compound; symmetry; case; theory; remark; result; observed
Ca3SiO; Imma; -; BEEF-vdW; -; formation energy -1.50 eV per atom; -
rhombohedral CsTlZrBr₆; R3, No. 146; -; rVV10; doubtful: the cell and its end members may not have kept one structure; energy of mixing from Tl2ZrBr6 and Cs2ZrBr6 in the R-3 structure 7.211 meV/atom; -
LiMgLaPd2; I-4m2; -; DFT (PBEsol); -; "density of states within about 0.2 eV of the Fermi level 0.483 states/eV per atom; shear modulus (Hill average) 20.06 GPa; Young's modulus (Hill average) 54.78 GPa; elastic constant C11 90.45 GPa; elastic constant C12 54.24 GPa; elastic constant C13 54.21 GPa"; -
orthorhombic La₂TiO₅; Cmcm, No. 63; -; r2SCAN meta-GGA; doubtful; mean electron effective mass 1.72 electron masses; -
cubic Cu₂Si; Fm3̄m, No. 225; -; RPA@r2SCAN; -; formation energy 0.16 eV per atom; -
monoclinic Bi₂InSe₄Cl; C2/m, No. 12; -; MS-PBEl; doubtful: it includes the strain energy of another functional's geometry; formation energy -0.42 eV per atom; -
rhombohedral KBiSe₂; R3m, No. 160; under an applied pressure of 3 GPa; HSE06 hybrid DFT; -; calculated band gap 1.71 eV; KBiSe2 (R-3m) at ambient pressure: band gap = 1.09 eV (powder, diffuse reflectance)
LaH2Br; R-3m; at 6 GPa; HSE06+D3; -; lowest optical phonon at the zone centre (negative if imaginary) 51.59 cm⁻¹; -
triclinic Zr₃CuAu₂Ga₃Sn₃; P1̄, No. 2; -1% biaxial strain parallel to (010); r2SCAN+SOC; -; calculated band gap 0.00 eV; -
orthorhombic ordered Mg₀.₂Hg₀.₄Cd₀.₄S; Imm2, No. 44; -; DFT-LDA; -; calculated smallest direct gap 0.370 eV; -
trigonal ordered Ga₂.₅Al₀.₅NP₂; P3m1, No. 156; +1.6% biaxial strain parallel to (112̄0); PET-OMat-S+D3(BJ) (machine-learned potential); without LO-TO splitting; highest zone-center phonon frequency 588 cm⁻¹; -
La3Ga2; I4/mmm; -; DFT (PBEsol); -; "density 6.904 g/cm³; mean distance to the nearest neighbour 3.168 Å; lattice constant a 3.791 Å; lattice constant c 18.61 Å; mean distance from the Ga site to its 8 nearest neighbours 3.204 Å"; -
orthorhombic CaYC₄; Cmmm, No. 65; +1% uniaxial strain parallel to [001]; HSE06 hybrid DFT; -; volume 14.6 Å³ per atom; -
orthorhombic CrP; Cmcm, No. 63; -; HSE06 hybrid DFT; -; volume 11.3 Å³ per atom; CrP (Pnma): volume = 12.47 Å³/atom (diffraction)
orthorhombic Sr₂CdO₃; Immm, No. 71; -; r2SCAN meta-GGA; without LO-TO splitting; highest zone-center phonon frequency 406 cm⁻¹; -
rhombohedral Sr₂MgAg; R3m, No. 160; -; DFT-LDA; -; "density of states within about 0.2 eV of the Fermi level 0.737 states/eV per atom; mean Fermi velocity 4.595 10⁵ m/s"; -
AuZn2Ga; P4/mmm; -; r2SCAN meta-GGA; -; resistivity times mean free path, ρλ (along c) 11.73 10⁻¹⁶ Ω m²; -
AlBr2I; Cmcm; -; r2SCAN meta-GGA; without LO-TO splitting; highest zone-center phonon frequency 320 cm⁻¹; -
orthorhombic CsH₂I; Pmmn, No. 59; -; PBEsol+D3; -; mean electron effective mass 1.07 electron masses; -
cubic AlAs; -; +1.5% [001]/[110] shear strain; HSE06 hybrid DFT; -; calculated band gap 2.05 eV; unstrained AlAs (zincblende, F-43m): band gap = 2.13 eV (300 K)
trigonal TaSi₂C₃; P3m1, No. 156; cell parameters taken from TiSi₂C₃; HSE06 hybrid DFT; -; calculated band gap 0.00 eV; -
orthorhombic SrSnPbTe₃; Imm2, No. 44; cell parameters taken from CaSnPbTe₃; DFT-LDA; -; calculated band gap 0.89 eV; -
cubic IrRhZnSi; F4̄3m, No. 216; -; PET-MAD-S 1.6 (machine-learned potential); -; "shear modulus (Hill average) 85.81 GPa; Young's modulus (Hill average) 228.7 GPa; elastic constant C11 328.6 GPa; elastic constant C12 176.8 GPa; elastic constant C44 93.13 GPa; Poisson's ratio (Hill average) 0.332"; -
BaLa2InN; P4/mmm; -; r2SCAN meta-GGA; -; formation energy -0.83 eV per atom; -